DFT results

formula & space group & system & theory & remark & result & expt. \\
\hline
PbFeRu$_2$ & Fm$\bar{3}$m, No. 225 & - & GGA-PBEsol & - & formation enthalpy 0.4 eV/atom & - \\
GaAl$_2$PAs$_2$ & Imm2, No. 44 & - & PBE+D3(BJ) & - & volume per atom 22 Å^3/atom & - \\
PtMoS2Te2 & P3m1 & - & HSE & - & calculated energy gap 0.0 eV & - \\
NiCo$_2$Fe & P4/mmm, No. 123 & - & EAM (force field) & - & volume per atom 11 Å^3/atom & - \\
Ga4PAs3 & R3m & +0.5% biaxial strain in the (0001) plane & GGA-PBE & - & strain energy E$_s$ 0.459 meV atom⁻¹; average in-plane normal stress (+ tensile, − compressive) 0.749 GPa & - \\
SnGe2O6 & C2 & -1% biaxial strain in the (010) plane & GGA-PBEsol & - & volume per atom 14 Å^3/atom & - \\
LaCs$_3$Br$_6$ & Fm$\bar{3}$m, No. 225 & - & GGA-PBEsol & - & electron band mass 0.43 m_e & - \\
CuRh & R$\bar{3}$m, No. 166 & under 12 GPa & GGA-PBE & - & volume per atom 13 Å^3/atom & - \\
γ-Co$_2$SiO$_4$ & - & - & GGA-PBEsol & - & volume per atom 9 Å^3/atom & Co2SiO4 (Pnma): volume 10.62 Å³/atom (diffraction) \\
NbSiC$_2$ & P6$_3$mc, No. 186 & -0.8% [11$\bar{2}$0] uniaxial strain & GGA-PBE & - & length of lattice vector a 3.221 Å; c lattice constant 11.08 Å; ρ 4.862 g/cm^3; average nearest-neighbor distance ⟨d$_{NN}$⟩ 1.962 Å; minimum first-shell coordination distance d$_{min}$ of Si 1.921 Å; distance from Si to its farthest first-shell neighbor 1.958 Å & - \\
Nb$_2$NiPb$_3$O$_9$ & Cm, No. 8 & - & PBE+U & - & length of lattice vector a 5.745 Å; cell parameter along the b axis 17.26 Å; c lattice constant 4.243 Å; β (conventional cell) 90.50 deg & - \\
alpha-MoB2 & P6/mmm & - & SCAN & doubtful: it includes the strain energy of another functional's geometry & total-energy difference E − E_P63/mmc 169.2 meV atom⁻¹ & - \\
Sn$_2$YKO$_6$ & Amm2, No. 38 & initial symmetry: Cm (No. 8) & r²SCAN & - & calculated energy gap 2.2 eV & - \\
MgCo5O6 & Cm & - & GGA-PBE & - & volume per atom 12 Å^3/atom & - \\
ScSr2TaO6 & Pmm2 & - & GGA-PBE & - & volume per atom 14 Å^3/atom & - \\
HfKAsCl$_2$ & P$\bar{6}$m2, No. 187 & - & DFT-LDA & - & harmonic average of the effective mass of holes over crystal directions 1.610 m_e & - \\
In2SeS & P-6m2 & +2% biaxial strain in the (0001) plane & PBE+D3 & - & calculated energy gap 0.2 eV & - \\
Ga3B3N5As & Cm & +1.6% uniaxial strain along [100] & GGA-PBE & - & volume per atom 12 Å^3/atom & - \\
SnPb$_4$Se$_5$ & I4/mmm, No. 139 & (001) plane strained biaxially by -0.8% & GGA-PBEsol & - & volume per atom 28 Å^3/atom & - \\
ScInO$_3$ & P3m1, No. 156 & - & r²SCAN & doubtful & harmonic average of the effective mass of holes over crystal directions 1.886 m_e & - \\
Al$_5$Ga$_5$C$_6$N$_2$ & P3m1, No. 156 & - & GGA-PBEsol & - & harmonic average of the effective mass of holes over crystal directions 0.507 m_e & - \\
cubic perovskite SnPbO$_3$ & - & - & r²SCAN+SOC & - & calculated energy gap 2.6 eV & SnPbO3 (Fd-3m): band gap 2.8 eV (powder, UV-vis diffuse reflectance) \\
KLiF$_2$ & P4/mmm, No. 123 & - & GGA-PBE & - & volume per atom 16 Å^3/atom & - \\
NbRuSr$_2$O$_6$ & P4/mmm, No. 123 & (110) plane strained biaxially by -1.6% & GGA-PBE & - & net spin moment 0.1 μ_B/atom & - \\